Calculated properties

PW91 run on alpha-sodium disulfide finished: calculated band gap = 0.85 eV
GGA-PBEsol run on (111) cubic lead fluoride surface, t_film = 13.6 Å finished: ionization energy = 6.55 eV
r²SCAN run on niobium monoxide (Pm-3m), neutral Nb vacancy, 24-atom host supercell (remark: doubtful: the average over energy may be far from the value at the Fermi level itself, and can even change the other way) finished: density of states within about 0.4 eV of the Fermi level = 0.332 states/eV per atom
GGA-PBE run on (0001) corundum-type indium oxide surface (R-3c), t_film = 4.9 Å finished: surface energy = 1.07 J/m2
optB88-vdW run on zinc-blende CdSe (F-43m) (remark: doubtful: it includes the strain energy of another functional's geometry) finished: energy of formation = -0.59 eV/atom; vs experiment: CdSe (α, P63mc): formation enthalpy -142.6 kJ/mol (298.15 K, Knudsen/torsion effusion)
LDA run on vanadium manganese boride (VMnB) (Fmmm) finished: density of states within about 0.4 eV of the Fermi level = 0.891 states/eV per atom, spin polarisation near the Fermi level = 3.54 %, largest spin moment on one atom = 0.494 μB
optB88-vdW run on bismuth indium selenide (BiInSe3) (C2/m) (remark: doubtful: it includes the strain energy of another functional's geometry) finished: energy of formation = -0.43 eV/atom
r²SCAN run on tantalum niobium carbide (TaNbC2) (C2/m), (100) face, t_film = 17.8 Å finished: density of states within about 0.2 eV of the Fermi level = 0.275 states/eV per atom
MACE-MPA-0 (machine-learned potential) run on scandium indium nitride (Sc4InN5) (C2/m), (100) face, t_film = 4.6 Å finished: surface energy = 2.67 J/m2
MACE-MPA-0 (machine-learned potential) run on B-phase vanadium dioxide finished: volume = 12.0 Å³/atom; vs experiment: volume 11.42 Å³/atom (diffraction)
r²SCAN run on CsRbAg2F6 (I422) finished: volume = 17.0 Å³/atom
revTPSS run on SiPb (P6_3mc), In-for-Pb substitution, on 1 of 18 sublattice sites finished: density of states within about 0.4 eV of the Fermi level = 0.143 states/eV per atom
r²SCAN+D3(BJ) run on beta-bismuth monoiodide, S-for-I substitution (site 2 of 2), on 1 of 12 sublattice sites finished: lattice constant a = 14.64 Å, lattice constant b = 4.346 Å, lattice constant c = 10.66 Å, mean distance from the doped site to its 2 nearest neighbours = 2.601 Å, change in volume per atom = -2.669 %
SevenNet-l3i5+D3(BJ) (machine-learned potential) run on CsKSBr3I3 (R3m) finished: shear modulus (Hill average) = 2.57 GPa, Young's modulus (Hill average) = 7.22 GPa, elastic constant C11 = 18.68 GPa, elastic constant C12 = 11.84 GPa, elastic constant C13 = 8.47 GPa, elastic constant C33 = 18.94 GPa
GGA-PBE run on Al2PSb (Cm) finished: volume = 25.1 Å³/atom
revPBE run on Nb (Im-3m), (001) surface, 11.6 Å film finished: calculated band gap = 0.00 eV; vs experiment: bulk Nb (Im-3m): band gap 0 eV (a metal, no gap)
GGA-PBE run on CoCu (P2/m), (001) surface, 18.2 Å film finished: net moment = 0.81 μB/atom
GGA-PBEsol run on SiGe5C6 (P31m) finished: density = 5.521 g/cm³, mean distance to the nearest neighbour = 1.936 Å, lattice constant a = 5.532 Å, lattice constant c = 5.257 Å, mean distance from Si to its 4 nearest neighbours = 1.893 Å, mean distance from Ge to its 4 nearest neighbours = 1.975 Å
GGA-PBEsol run on (010) MgCd3S2Se2 surface (Cm), t_film = 10.5 Å finished: ionization energy = 5.89 eV
optB88-vdW run on WSTe (Cm), 2D sheet, 1L (remark: doubtful) finished: ionization energy = 4.85 eV
GGA-PBEsol run on (001) arsenopyrite-type RuSbS surface, t_film = 8.6 Å finished: mean distance to the nearest neighbour = 2.356 Å, distance between the film's outermost nuclei = 6.817 Å, shortest distance between two atoms = 2.241 Å
r²SCAN run on Sn3ZnO4 (Pmm2), sheet, 2 layers (remark: doubtful) finished: ionization energy = 4.95 eV
LDA run on As4P3Br3, neutral P vacancy (site 2 of 3) in a sheet, 30-atom host supercell (remark: doubtful) finished: ionization energy = 5.14 eV
MACE-MPA-0 (machine-learned potential) run on Li8Se3S (Pm-3m) finished: transverse speed of sound in a polycrystal = 3.302 km/s, elastic Debye temperature = 415.1 K